Calculated properties

- cubic perovskite LaAlO3, under biaxial strain of +1% in the (001) plane: DFT-PBE cell volume per atom 11.2 Å^3/atom [experiment: unstrained LaAlO3 (Pm-3m): volume 11.11 Å³/atom (diffraction)]
- cubic RbNiF3 (Pm-3m): DFT-r2SCAN cell volume per atom 13.4 Å^3/atom [experiment: RbNiF3 (P63/mmc): volume 14.09 Å³/atom (diffraction)]
- monoclinic Mo1 S2 Se2 W1 (Pm), under biaxial strain of +1% in the (001) plane: r2SCAN+D3(BJ) unit-cell edge length a 5.654 Å, cell parameter along the b axis 3.266 Å, lattice parameter c 12.70 Å, D_calc 7.106 g/cm³, average nearest-neighbor distance 2.449 Å, shortest center-to-vertex distance in the Mo coordination polyhedron 2.412 Å
- cubic Al1 B1 Gd3 (Pm-3m), using the Gd3AlC cell parameters: revPBE theoretical band-gap energy 0.00 eV
- rhombohedral Co7 Mo3 Nb2 W1 (R3m): SevenNet-l3i5 (machine-learned potential) lowest zone-center optical phonon frequency (negative if imaginary) 72.81 cm^-1
- trigonal Mo1 N2 Zr1 (P-3m1): DFT-PBE unit-cell edge length a 2.970 Å, lattice parameter c 5.848 Å, D_calc 7.997 g/cm³, average nearest-neighbor distance 2.229 Å
- monoclinic Ag3 Al1 Sn1 Zn3 (Pm): SevenNet-0 (machine-learned potential) cell volume per atom 18.3 Å^3/atom
- monoclinic Ge3 Si5 Sn4 (Cm), under biaxial strain of +3% in the (100) plane: MS2 strain energy per atom 17.68 meV atom⁻¹, direction-averaged in-plane stress σ_ip (positive for tension) 3.459 GPa
- tetragonal La1 O6 Rb1 Sn2 (P4/mmm), under biaxial strain of +0.75% in the (100) plane: HSE06@PBE theoretical minimum direct band gap 3.357 eV
- trigonal Ge3 Sn1 (P-3m1), under biaxial strain of -1.6% in the (0001) plane: DFT-PBEsol out-of-plane strain ε_⊥ for the (0001) orientation 0.809 %
- tetragonal GeO2, relaxed from the rutile structure: MACE-MPA-0 (machine-learned potential) cell volume per atom 9.7 Å^3/atom [experiment: volume 9.26 Å³/atom (diffraction)]
- monoclinic Mo1 N2 O2 Ti1 (C2/m), under biaxial strain of -1% in the (010) plane: DFT-PBE m_e* 0.99 mₑ
- B6N5As (R32), at 3 GPa: rev-vdW-DF2 hole effective mass m_h* harmonically averaged over directions 0.462 mₑ
- orthorhombic Cl1 P1 Sc2 (Fmmm), under 3 GPa pressure: rSCAN N(E) within ~0.2 eV of E_F 0.639 states/eV per atom
- hexagonal Al1 As3 B1 Ga1 (P6_3mc): PBE+D3(BJ) unit-cell edge length a 3.505 Å, lattice parameter c 20.12 Å, D_calc 5.157 g/cm³, average nearest-neighbor distance 2.310 Å
- monoclinic Co6 Ni1 Pd1 (Pm): DFT-PBEsol formation enthalpy 0.06 eV/atom